Simulation summary

At the MACE-MPA-0+D3(BJ) (machine-learned potential) level, titanium(IV) pyrophosphate [P2_1, monoclinic] shows a cell volume per atom of 13.2 Å³ per atom.
According to PBEsol, In3 N4 Y1 [Pmmm, orthorhombic] has a mean density of states in a window of roughly ±0.4 eV centred on EF of 0.030 states/eV per atom.
In experiments on bulk GaPO4 (P3121), the band gap is 7.1 eV. According to PBE0@PBE, gallium orthophosphate(100) surface [I-4, tetragonal] (9.9 Å thick film) has a calculated band-gap energy of 5.95 eV.
At the PBE level, Ruddlesden–Popper cesium tetrachlorocadmate(100) surface (5.4 Å thick film) shows an EA of 2.59 eV.
According to PBE+D3(BJ), the (010) surface of InAlBi2 [Amm2] (9.1 Å film) (remark: doubtful: it includes the strain energy of another functional's geometry) has an E_surf of 0.65 J m⁻².
According to PBEsol, manganese phosphide(100) surface [Pnma, orthorhombic] (7.7 Å thick film) has a mean nearest-neighbour distance of 2.256 angstrom, a film thickness (nucleus to nucleus) of 6.974 angstrom and a minimum distance between any two atoms of 2.248 angstrom.
At the r²SCAN level, Nb2 O8 Ta1 W1 [P-1, triclinic] shows a mean density of states in a window of roughly ±0.4 eV centred on EF of 0.423 states/eV per atom.
At the r²SCAN level, a Fe-on-Ir substitution in rutile-type iridium dioxide (1 of 8 replaced) (remark: doubtful) shows a total spin magnetic moment of the cell of 3.369 Bohr magnetons and a largest on-site spin moment of 3.757 Bohr magnetons.